Calculated properties

Cu2Pd3Ni3Pt4 (space group I4/mmm, No. 139) / PBEsol / average volume per atom 13.3 Å^3/atom
CuNiV2 (space group P4/mmm, No. 123) / r2SCAN / average volume per atom 11.9 Å^3/atom
CsMgBr3 (space group P63/mmc) / PBEsol+D3(BJ) / average volume per atom 30.0 Å^3/atom
ScCsGeBr6 (space group P312, No. 149) / r2SCAN / average volume per atom 39.4 Å^3/atom
YLa3Po4 (space group Pm-3m, No. 221) / r2SCAN / average volume per atom 35.6 Å^3/atom
NiLi2KO2 (space group I4/mmm, No. 139) / PBEsol / average volume per atom 12.6 Å^3/atom
CoCa2TeO6 (space group P2_1/c, No. 14) / r2SCAN+rVV10 / average volume per atom 11.6 Å^3/atom
Zr2HfAl4C6 (space group R-3m, No. 166) / PBEsol / average volume per atom 11.9 Å^3/atom
Ba2RhAgN (space group P4/mmm) / mBEEF / average volume per atom 25.6 Å^3/atom
GaPdSr (space group P-62m, No. 189) / r2SCAN / average volume per atom 22.2 Å^3/atom
Al5PtMoNb (space group Pmm2, No. 25) / PET-OMat-S (machine-learned potential) / average volume per atom 15.6 Å^3/atom
Zr4GeC2S (space group P-6m2, No. 187) / r2SCAN / average volume per atom 16.1 Å^3/atom
Ni6Ti3Hf2Mg (space group Immm, No. 71) / MACE-MPA-0 (machine-learned potential) / average volume per atom 14.7 Å^3/atom
TiNb2Zn6 (space group P6/mmm) / PET-OMat-S (machine-learned potential) / average volume per atom 15.6 Å^3/atom
Cd3MgSe4 (space group P-43m, No. 215) / HSE06 / average volume per atom 28.3 Å^3/atom
Zr4AlC2Sb (space group P-6m2) / PBEsol / average volume per atom 17.2 Å^3/atom
Mn8In (space group I4/mmm) / MACE-MPA-0 (machine-learned potential) / average volume per atom 12.3 Å^3/atom
Mg4YPt5 (space group P4/mmm) / r2SCAN / average volume per atom 16.8 Å^3/atom
BiSbSe3 (space group Pmn2_1, No. 31) / PET-OMat-S+D3(BJ) (machine-learned potential) / average volume per atom 26.9 Å^3/atom
Ba8As4SeS (space group F-43m, No. 216) / PET-OMat-S+D3(BJ) (machine-learned potential) / average volume per atom 44.3 Å^3/atom
TiZrGe4 (space group F222, No. 22) / PET-OMAD-S (machine-learned potential) / average volume per atom 16.6 Å^3/atom
Al (space group P4132) / EAM (force field) / average volume per atom 17.3 Å^3/atom; vs measured: Al (Fm-3m): volume = 16.41 Å³/atom (diffraction)
ZnHgMg2S4 (space group I-42m, No. 121) / WC / average volume per atom 22.3 Å^3/atom
CdZn3Se2Te2 (space group P3m1) / r2SCAN+D3(BJ)-ATM / average volume per atom 26.8 Å^3/atom
AlNiSc (space group P-62m, No. 189) / r2SCAN / average volume per atom 15.7 Å^3/atom
Hf2CoN2 (space group I4/mmm) / PET-OMat-S (machine-learned potential) / average volume per atom 11.7 Å^3/atom
Ti3Sn (space group I4/mmm) / PET-OMAD-S (machine-learned potential) / average volume per atom 17.4 Å^3/atom
Cd2Cu4Si2Te7Se (space group P1, No. 1) / PBEsol / average volume per atom 26.8 Å^3/atom
V6TeSe (space group Pm-3, No. 200) / HSE06 / average volume per atom 13.5 Å^3/atom
Au7CdInGa2 (space group C2) / HSE12 / average volume per atom 19.0 Å^3/atom
NiSr2 (space group P-1, No. 2) / PET-OMat-S (machine-learned potential) / average volume per atom 35.9 Å^3/atom
Ga2PAs (space group P2_1/m, No. 11) / r2SCAN+D4 / average volume per atom 21.4 Å^3/atom